formula	space group	system	expt.	method	remark	result
Ca4SiGeO8	Cmmm, no. 65	-	-	GGA-PBEsol	-	theoretical E_g^dir 4.006 eV
Na4TeO5	I4, no. 79	-0.5% biaxial strain in the (110) plane	-	r²SCAN	-	theoretical E_g^dir 2.648 eV
Bi4Te4SeS	P2/m, no. 10	-1.5% uniaxial strain along [010]	-	rev-vdW-DF2	-	theoretical E_g^dir 0.197 eV
As3Cl14Br	I4/m, no. 87	-	-	HLE17	-	theoretical E_g^dir 0.755 eV
K3Ag3SbAs	R3m, no. 160	at 6 GPa	-	GW (G0W0 from HSE06)	-	theoretical E_g^dir 1.434 eV; median energy of optical excitations 3.497 eV
CaCu2In2S5	P1	-	-	HSE	-	theoretical E_g^dir 1.302 eV
AuTaBr6	R-3, no. 148	at 8 GPa	-	mTASK	-	theoretical E_g^dir 1.171 eV
AgZnPS2O2	C2, no. 5	-	-	LAK	-	theoretical E_g^dir 3.391 eV
Ca2TeSe2	I4/mmm, no. 139	-	-	GGA-PBEsol	-	theoretical E_g^dir 1.077 eV
LiAgBa2Te2F2	P-4m2, no. 115	-	-	HSE	-	theoretical E_g^dir 2.911 eV
KTlAu2I4	I222, no. 23	-	-	LC-ωPBE	-	theoretical E_g^dir 8.042 eV
orthorhombic tridymite (silica)	C222_1, no. 20	-1% uniaxial strain along [100]	unstrained SiO2 (P42/mnm): optical gap = 8.75 eV (single crystal, 290 K, optical absorption threshold)	HSE	-	theoretical E_g^dir 7.434 eV
CdPb2ZnO4	Imm2	-	-	HSE	doubtful: it relaxed to a cell whose proportions differ from the given one's by over 8%	theoretical E_g^dir 2.822 eV; hole eff. mass (directional harmonic avg.) 1.229 m0
P2S3 (diphosphorus trisulfide)	P2_1/c, no. 14	on the lattice of As2S3	-	HSE06+D3(BJ)	-	theoretical E_g^dir 3.105 eV
rutile hafnium oxide	-	-	HfO2 (monoclinic, P21/c): smallest direct gap = 5.61 eV (powder, 300 K, diffuse reflectance)	B3LYP	-	theoretical E_g^dir 5.936 eV
AuRhO2	R-3m, no. 166	-	-	HSE	doubtful: two programs disagree under PBEsol	theoretical E_g^dir 3.022 eV; median energy of optical excitations 5.434 eV
Cd2Mg3S3Se2	Imm2, no. 44	+1.6% biaxial strain in the (010) plane, other dimensions held	-	mBJ	-	theoretical E_g^dir 3.070 eV
Cu2InAlS2Se2	P1, no. 1	at 1.5 GPa	-	SCAN0	-	theoretical E_g^dir 2.715 eV
Si (silicon)	C2/m, no. 12	+2.4% biaxial strain in the (010) plane	unstrained Si (Fd-3m): smallest direct gap = 3.43 eV (0 K, at zone centre), hole mass = 0.49 m_e (300 K)	HSE	-	theoretical E_g^dir 1.576 eV; hole eff. mass (directional harmonic avg.) 0.264 m0; E(ε) − E(0) 15.06 meV per atom; average in-plane normal stress (+ tensile, − compressive) 4.667 GPa
KTaO3 (potassium tantalate)	Pm-3m, no. 221	+0.75% shear strain between [110] and [001]	unstrained KTaO3 (Pm-3m): smallest direct gap = 4.15 eV (295 K, spectroscopic ellipsometry)	HSE	-	theoretical E_g^dir 4.132 eV; E(ε) − E(0) 0.253 meV per atom; shear stress 0.825 GPa
Ba3SrGe2O6	P-3m1	on the lattice of Ba3SrSn2O6	-	HSE	-	theoretical E_g^dir 3.259 eV
SiP (silicon phosphide)	P-3m1, no. 164	-	SiP (Cmc21): band gap = 1.71 eV	PBE0	-	theoretical E_g^dir 3.333 eV
AgZnGaS3	Cm, no. 8	-1% biaxial strain in the (001) plane	-	r²SCANh	-	theoretical E_g^dir 1.951 eV
kesterite Cu2HgSnSe4	-	-	Cu2HgSnSe4 (tetragonal, I-42m): band gap = 0.17 eV	HSE	-	theoretical E_g^dir 0.428 eV; hole eff. mass (directional harmonic avg.) 0.137 m0
InAlS3	R3c, no. 161	-	-	GGA-PBEsol	-	theoretical E_g^dir 1.729 eV
Hf3Si3N8	R3, no. 146	-	-	AM05	-	theoretical E_g^dir 2.729 eV
InAl5PSb5	P3m1, no. 156	-	-	revPBE0	-	theoretical E_g^dir 1.129 eV
AgCl3	R-3m, no. 166	-	-	HSE	-	theoretical E_g^dir 2.255 eV
C6F8O4	P-1, no. 2	at 4.5 GPa	-	PBEsol+D3(BJ)	-	theoretical E_g^dir 2.994 eV
SrHfS3 (strontium hafnium sulfide)	I4/mcm, no. 140	-	-	MS0	-	theoretical E_g^dir 1.746 eV
Hg3BeS2Se2	Cmm2, no. 35	-	-	r²SCAN	-	theoretical E_g^dir 0.640 eV
Ga2AsP	Pmc2_1, no. 26	-	GaP0.5As0.5 (alloy, F-43m): smallest direct gap = 2.04 eV (polycrystal, 1e+17 carriers per cm³, 300 K, electroreflectance)	GAM	-	theoretical E_g^dir 0.942 eV